r2SCAN+U predicts that kagome-staircase nickel orthovanadate has a strength of the strongest infrared line of 2530 km/mol per formula unit, a strength per volume of all the infrared lines of 76.30 km/mol per Å³, a share of the strongest infrared line in the strength of all of 24 % and a highest vibration at Γ, without the longitudinal shift of 891 cm⁻¹. Measurements on it find a highest zone-centre phonon of 885 cm⁻¹ (orthorhombic Kagome-staircase, powder, 300 K, FTIR transmission).